Within DFT-r2SCAN, calcite-type chromium(III) borate is found to have a mean linear thermal expansion at 300 K in the full quasi-harmonic approximation by r2SCAN of 4.9 10⁻⁶/K, a share of the positive part of the expansion at 300 K that modes with a negative Grüneisen parameter cancel, by r2SCAN of 0.00 % and a ratio of the lattice thermal conductivity to the linear expansion at 300 K in r2SCAN of 10.24 MW/m. When it is measured, the linear thermal expansion coefficient is 6 10⁻⁶/K (powder, 295 to 903 K, high-temperature X-ray diffraction).